First-principles data

crystal & symmetry & system & functional & remark & result & experiment \\
\hline
ScInN2 & R-3m & - & TPSS & - & energy of formation -0.9 eV per atom & - \\
L12 Ni$_{3}$Sn & - & -2.4% [001] uniaxial strain & DFT-r2SCAN & - & density 9.795 g/cm³; mean distance to the nearest neighbour 2.591 Å; shortest distance from Sn to its first shell of neighbours 2.591 Å; longest distance from Sn to its first shell of neighbours 2.634 Å; mean transverse strain 0.892 % & - \\
chalcopyrite-type CuPN$_{2}$ & - & - & PET-OMat-S (machine-learned potential) & - & volume 10 Å³ per atom & - \\
Ba2HgMoO6 & I4/m & - & optB88-vdW & - & mean electron mass 0.40 electron masses & - \\
Mg2 Mn1 Se3 & Imm2 & magnetic ordering: UUD & DFT-HSE06 & - & net moment 0.3 μB per atom & - \\
Mg3 Sn1 Y4 & R-3m & -1.6% [11-20] uniaxial strain & PET-OMAD-S (machine-learned potential) & - & volume 26 Å³ per atom & - \\
Au1 F6 Rb1 & R-3 & - & DFT-PBEsol & - & lowest optical phonon at the zone centre (negative if imaginary) 62.75 cm⁻¹; mean electronic relative permittivity 2.537; long-wavelength refractive index (mean over directions) 1.593; birefringence (extraordinary less ordinary index) 0.033 & - \\
Co4N & Pm-3m & at 12 GPa & vdW-DF2 & - & density of states within about 0.2 eV of the Fermi level 1.436 states/eV per atom; spin polarisation near the Fermi level -78.01 %; largest spin moment on one atom 1.888 μB & Co4N (Pm-3m): ordered moment 1.43 μB (film, for Co, 300 K, XMCD) \\
Co1 Ta1 & P2$_{1}$/m & - & PET-OMat-S (machine-learned potential) & - & volume 14 Å³ per atom & - \\
CaAuGa6 & P4/mmm & - & DFT (LDA) & - & theoretical band gap 0.0 eV & - \\
Ca1 O6 Ru1 Sb2 & R3 & -4.5% uniaxial deformation along [0001], cell otherwise fixed & SevenNet-0 (machine-learned potential) & - & energy relative to the unstrained cell 3.709 meV/atom; uniaxial stress, positive in tension -1.826 GPa & - \\
NbPt3S3Se5 & P3m1 & +2.25% uniaxial strain along [0001] & rVV10 & - & volume 22 Å³ per atom & - \\
TaMnCu6 & P4/mmm & - & PET-OMat-S (machine-learned potential) & without LO-TO splitting & top optical phonon 258 cm⁻¹ & - \\
Al2 Nb1 Pt1 W4 & Pm & - & mBEEF & - & energy of formation -0.1 eV per atom & - \\
Co6 Fe5 Pb1 & Immm & - & DFT-HSE06 & doubtful: it includes the strain energy of another functional's geometry & energy of formation -0.2 eV per atom & - \\
Nb8 Re1 & I4/mmm & under 16 GPa & DFT (LDA) & - & density of states within about 0.2 eV of the Fermi level 1.011 states/eV per atom & - \\
Co1 Gd1 Pb5 & P4/mmm & +2% biaxial (001) strain at constant perpendicular cell length & DFT-HSE06 & doubtful & spin polarisation near the Fermi level -7.19 % & - \\
Ag2 Cd1 Se4 Sn1 & Ama2 & - & DFT-r2SCAN & - & energy of formation -0.3 eV per atom & Ag2 Cd1 Se4 Sn1 (orthorhombic, Cmc21): formation enthalpy -300.8 kJ/mol, or -0.3897 eV/atom (298 K, EMF) \\
Ge1 Ir1 & F-43m & - & MACE-MPA-0 (machine-learned potential) & - & energy of formation 0.1 eV per atom & Ge1 Ir1 (Pnma): formation enthalpy -66.2 kJ/mol (by direct synthesis calorimetry) \\
Co1 O2 Pt1 & R-3m & -1.5% [0001] uniaxial strain & DFT-r2SCAN & - & lattice constant a 2.838 Å; lattice constant c 17.56 Å; density 11.63 g/cm³; mean distance to the nearest neighbour 1.914 Å; shortest distance from O to its first shell of neighbours 1.893 Å; longest distance from O to its first shell of neighbours 1.980 Å & unstrained Co1 O2 Pt1 (delafossite, R-3m): a = 2.82, c = 17.8 Å \\
Ir1 La1 O6 Sb1 & P312 & - & SevenNet-l3i5 (machine-learned potential) & without LO-TO splitting & top optical phonon 633 cm⁻¹ & - \\
Ge4 Ni3 Pt2 & P3m1 & - & DFT-HSE06 & - & density of states within about 0.2 eV of the Fermi level 0.346 states/eV per atom & - \\
Co2 Pd3 & Cmmm & - & DFT-r2SCAN & without LO-TO splitting & top optical phonon 281 cm⁻¹ & - \\
Al1 Ga2 N2 Sb1 & P3m1 & - & DFT-r2SCAN & - & density 5.321 g/cm³; mean distance to the nearest neighbour 2.069 Å; lattice constant a 3.132 Å; lattice constant c 11.62 Å; mean distance from the Sb site to its 4 nearest neighbours 3.039 Å & - \\